Simulation summary

According to HSE06@PBE, Hf3Se2S4 (space group P-1) has a theoretical bandgap energy of 1.71 eV.

At the DFT-PBE level, AlBNP (space group P3m1) shows a theoretical lowest direct bandgap of 1.302 eV.

At the PBE0@PBE level, a sheet of SnS2 shows a theoretical lowest direct bandgap of 3.420 eV.

At the HSE06@PBE level, tricalcium tungstate (space group R-3) (biaxially strained by +2% in the (0001) plane) shows a theoretical lowest direct bandgap of 5.130 eV.

Experiment gives MnO2 (P42/mnm) a density of 5.026 g/cm³ (pyrolusite, specific gravity) and a = 4.388, c = 2.865 Å (pyrolusite, 298 K, X-ray diffraction). At the DFT-PBE level, rutile manganese dioxide (remark: not the ground state) shows a D_calc of 5.047 g cm⁻³, an average nearest-neighbor distance ⟨d_NN⟩ of 1.891 Å, a lattice parameter a of 4.456 Å, a lattice parameter c of 2.880 Å and a shortest interatomic distance involving Mn of 1.891 Å.

According to BLYP+D3(BJ), Sr2Si (space group Fm-3m) (on the lattice of Ca2Si) has a ν_H of 0.400, a polycrystalline P-wave velocity of 4.592 km s⁻¹, a shear sound speed (polycrystalline) of 1.875 km s⁻¹ and a Θ_D (elastic) of 206.1 K.

At the PBE+D3(BJ) level, W3VS7Se (space group P3m1) (biaxially strained by -1% in the (0001) plane) shows a volume of 17.1 Å3/atom.

According to DFT-PBEsol, hcp cadmium (biaxially strained by -4.5% in the (10-10) plane) (remark: doubtful) has an avg. Fermi velocity v_F of 13.06 10⁵ m/s and a strain-induced change in total energy of 25.14 meV/atom.

According to PET-OMAD-S (machine-learned potential), Ga3Sb2P5 (space group R3m) (remark: without LO-TO splitting) has a top zone-centre optical mode of 384 cm-1.

At the DFT-PBE level, K4SnS4 (space group P-43m) (biaxially strained by +0.75% in the (001) plane) (remark: doubtful) shows a harmonic average of the effective mass of holes over crystal directions of 6.155 mₑ.

According to PET-OMat-S (machine-learned potential), InGaPAs (space group R3m) (biaxially strained by -2% in the (0001) plane) has a volume of 24.4 Å3/atom.

At the DFT-PBEsol level, cadmoselite (cadmium selenide) shows a lowest zone-center optical phonon frequency (negative if imaginary) of 32.67 cm-1.

At the DFT-PBE level, NaLiTaNbO6 (space group C2) (biaxially strained by -2% in the (100) plane) shows a strain-induced change in total energy of 5.342 meV/atom and an average in-plane stress (σ_xx + σ_yy)/2 (tensile > 0) of -2.969 GPa.

At the MACE-MPA-0 (machine-learned potential) level, Zr2Sn3O10 (space group Cmmm) shows a lowest zone-center optical phonon frequency (negative if imaginary) of 64.73 cm-1.

According to DFT-PBEsol, Sr2HfSnO6 (space group I4/m) (biaxially strained by -1.5% in the (001) plane) has an out-of-plane strain ε_⊥ for the (001) orientation of 0.954 %.

According to DFT-PBEsol, a sheet of GeSnCl4 (on the lattice of CdSnCl4) has an electron affinity of 4.64 eV.

Measurements on Te (P3121) at ambient pressure find a volume of 34.00 Å³/atom (diffraction). At the PBE+D3(BJ) level, trigonal tellurium (at 1 GPa) shows a volume of 31.1 Å3/atom.

At the DFT-r2SCAN level, alpha-nickel(II) sulfide (remark: doubtful) shows an avg. Fermi velocity v_F of 3.423 10⁵ m/s.

At the DFT-PBEsol level, PdNi3 (space group Fm-3m) (at 6 GPa) shows a volume of 11.4 Å3/atom.

At the DFT-PBEsol level, LiCu4BiO4 (space group C2) (biaxially strained by -1% in the (001) plane) shows a theoretical lowest direct bandgap of 0.997 eV.

According to revPBE, Ni4GeSi3 (space group Pm) has an electronic density of states near the Fermi level (within about 0.2 eV) of 0.279 states/eV per atom.

At the AM05 level, Sr2TiSnO6 (space group P4/mmm) shows a theoretical bandgap energy of 2.88 eV.

According to PBE+SOC, In2AlSbAs2 (space group P3m1) (biaxially strained by +0.8% in the (0001) plane) has a theoretical bandgap energy of 0.00 eV.

According to DFT-PBEsol, Pb3Ge5 (space group C222) has an electronic density of states near the Fermi level (within about 0.2 eV) of 0.453 states/eV per atom.

At the DFT-PBE level, Ag2FBr (space group P4/nmm) shows an avg. NN distance at the F site (6 neighbors) of 2.648 Å.

According to WC, In2GaAlO6 (space group R3) (biaxially strained by +0.8% in the (0001) plane) has an electron band mass of 0.19 mₑ.

At the PBE+U level, Ni3SiO5 (space group P4/nmm) shows an E_form of -1.87 eV atom⁻¹.

According to DFT-PBE, MgZn5O6 (space group Cm) (+2.4% (001) biaxial strain, out-of-plane dimension fixed) has an average nearest-neighbor distance ⟨d_NN⟩ of 2.031 Å, a shortest Zn nearest-neighbour distance of 2.034 Å and a longest Zn bond length in the first coordination shell of 2.043 Å.

According to MACE-MPA-0+D3(BJ) (machine-learned potential), Hf2ZrTiO8 (space group P-42m) (-0.8% uniaxial strain along [100]) has a strain-induced change in total energy of 0.738 meV/atom and a uniaxial stress (+ tensile, − compressive) of -2.772 GPa.

At the PET-OMat-S (machine-learned potential) level, NiCuAl2 (space group P2/m) shows a Hill shear modulus of 50.99 GPa, an isotropic Young's modulus in the Voigt–Reuss–Hill (VRH) scheme of 135.4 GPa, a ν_H of 0.328, a polycrystalline P-wave velocity of 5.947 km s⁻¹, a shear sound speed (polycrystalline) of 3.008 km s⁻¹ and a Θ_D (elastic) of 427.2 K.

At the DFT-PBEsol level, Cr2AlAs (space group P2_1) shows an electronic density of states near the Fermi level (within about 0.2 eV) of 0.918 states/eV per atom, a spin polarisation in the vicinity of the Fermi level of 16.21 % and a largest local magnetic moment (spin contribution) of 1.172 Bohr magnetons.

According to SCAN, HfVN2 (space group P4/mmm) (ferromagnetic) has an electronic density of states near the Fermi level (within about 0.4 eV) of 0.365 states/eV per atom, a spin polarisation in the vicinity of the Fermi level of 46.74 % and a largest local magnetic moment (spin contribution) of 1.869 Bohr magnetons.